PbCaSr in Pnma, orthorhombic / DFT (PBE) / V/N: 36.4 Å^3/atom; vs lab value: volume = 35.84 Å³/atom (diffraction)